Simulation summary

With PBEsol+SOC, we obtain for monoclinic Ca3Fe2CuO6 (C2/m) a calculated band gap of 0.0 eV. With DD-RSH-CAM, we obtain for orthorhombic Rb2CuAuO4 (Amm2) a calculated band gap of 5.2 eV. With r2SCAN+SOC, we obtain for orthorhombic TiNb5 (Cmmm) (at 10 GPa) a calculated band gap of 0.0 eV. Calculations on cubic Cs2RbScF6 (Fm-3m) (on the lattice of Cs2RbAlF6) with evGW0@r2SCAN yield a calculated band gap of 11.1 eV. With r2SCAN+SOC, we obtain for monoclinic InGa3Al2Sb6 (Cm) a calculated band gap of 0.3 eV. With r2SCAN, we obtain for tetragonal AuCd2AlSe4 (I-42m) (on the lattice of AgCd2AlSe4) a calculated band gap of 0.7 eV. Calculations on Y2Se2Te (Immm) with HSE06 yield a calculated band gap of 2.2 eV. With BEEF-vdW, we obtain for tetragonal LaAgGa2Al (I-4m2) a calculated band gap of 0.0 eV. With LC-ωPBE, we obtain for rhombohedral Cd3SnS3Te (R3m) a calculated band gap of 6.3 eV. Calculations on chalcopyrite MgGeAs2 with DD-RSH-CAM yield a calculated band gap of 1.5 eV. With HSE06@PBE, we obtain for defect chalcopyrite ZnAl2Se4 a calculated band gap of 3.2 eV. As measured, it has a band gap of 3.52 eV (13 K, optical energy gap). Calculations on cubic FeZn (Pm-3m) with mTASK yield a calculated band gap of 0.0 eV.